DFT results

Q: What does GFN1-xTB (tight binding) give for hexagonal boron nitride (under an applied pressure of 8 GPa)?
A: The mean atomic volume is 8 Å³/atom.
Experiment gives BN (P63/mmc) at ambient pressure a volume of 9.04 Å³/atom (diffraction).

Task: estimate the LAK result for yttrium zirconium boride (YZrB4) [P6/mmm, #191].
Answer: mean atomic volume 11 Å³/atom

Q: What does r2SCAN+rVV10+SOC give for barium strontium tin arsenide (BaSrSn4As4) [P2/m, #10]?
A: The mean atomic volume is 28 Å³/atom.

Q: What does HISS give for silver copper fluoride (AgCuF6) [R-3, #148] (-1.2% (11-20) biaxial strain)?
A: The mean atomic volume is 12 Å³/atom.